First-principles data

formula	space group	case	theory	remark	formation energy [eV/atom]	expt.
ScSb	#123	-	PET-OMat-S (machine-learned potential)	-	-0.6	ScSb (Fm-3m): formation enthalpy = -224 kJ/mol (298 K, direct synthesis calorimetry)
Pb₂Hf₂C	#166	-	GGA-PBEsol	-	-0.5	-
FeLaC₂	#9	-	PET-OMat-S (machine-learned potential)	-	-0.2	-
Sn₂HfS₆	-	2D form	GGA-PBEsol	-	-0.8	-
RuLaNaCsO₆	#216	-	RPA@r2SCAN	-	-1.7	-
Ni₄CoPd	#47	-	MACE-MPA-0 (machine-learned potential)	-	0.0	-
Cd₂MgCl₆	#12	-	r2SCAN+rVV10	-	-1.7	-
Ti6Tl2O	Fm-3m	-	SCAN	-	-0.8	-
LiBiBaSSe₂	#63	-	SevenNet-l3i5+D3(BJ) (machine-learned potential)	-	-1.3	-
ZrHfSbP	#187	-	rSCAN	doubtful: it includes the strain energy of another functional's geometry	-1.2	-
Sn₃InAu₃	#148	-	PET-OMat-S (machine-learned potential)	-	-0.1	-
Pt₃CoCa₂	#166	-	revTPSS	not the ground state; doubtful: it includes the strain energy of another functional's geometry	-0.6	-